monoclinic IrSbAs (No. 14) by SCAN -> calculated E$_g$ 0.82 eV; vs experiment: IrSbAs (phase not stated): band gap 0.4 eV (ceramic, approximate thermal gap, sintered sample, data up to 800 K, resistivity versus temperature)
In$_2$Ni$_2$Sr, thin film exposing the (001) face, slab thickness of about 10 Å, indexed in the ordered cell, In atoms nearest the surface replaced with Sn by mBEEF -> calculated E$_g$ 0.00 eV
orthorhombic Pb$_5$STe$_4$ (No. 71) by HSE06 -> calculated E$_g$ 0.97 eV
zircon-type ScVO4 (I41/amd), (110) surface, 9.6 Å film by HSE06 -> calculated E$_g$ 4.12 eV; vs experiment: bulk ScVO4 (I41/amd): optical gap 3.49 eV (77 K, lowest band of the luminescence excitation spectrum)
tetragonal CuNi$_2$ (001) (No. 141), film thickness 5.2 Å by HSE06 -> calculated E$_g$ 0.00 eV
monoclinic GeSb$_2$SeTe$_3$ (No. 6), isolated sheet, 2-layer by r2SCAN+rVV10 -> calculated E$_g$ 0.00 eV
monoclinic CoSBr (No. 12), isolated sheet, 2-layer by r2SCAN+rVV10 (remark: doubtful: two programs disagree under rev-vdW-DF2) -> calculated E$_g$ 1.04 eV
SrAuIn (Pnma), (010) surface, 9.5 Å film by r2SCAN -> calculated E$_g$ 0.00 eV
trigonal SnAuAs (No. 156) by r2SCAN+SOC -> calculated E$_g$ 0.00 eV
Ag2SnTiTe4 (Fmm2) by M06-SX -> calculated E$_g$ 0.91 eV
cubic GaNiRhMn (110) (No. 216), film thickness 8.3 Å by HSE06 -> calculated E$_g$ 0.00 eV
tetragonal PbCa$_4$Te$_5$ (110) (No. 139), film thickness 9.5 Å by PBEsol -> calculated E$_g$ 1.21 eV
orthorhombic NiNbAs (100) (No. 62), film thickness 6.2 Å by HSE06 -> calculated E$_g$ 0.00 eV
monoclinic Sb$_6$S$_3$Se$_2$Te$_4$ (No. 8), isolated sheet, 2-layer by HSEsol -> calculated E$_g$ 0.77 eV
rhombohedral Sc$_4$C$_2$F (11$\bar{2}$0) (No. 166), film thickness 4.9 Å by HISS -> calculated E$_g$ 0.00 eV
SrCaTe4 (P4/nbm), (100) surface, 10.3 Å film by LDA -> calculated E$_g$ 0.90 eV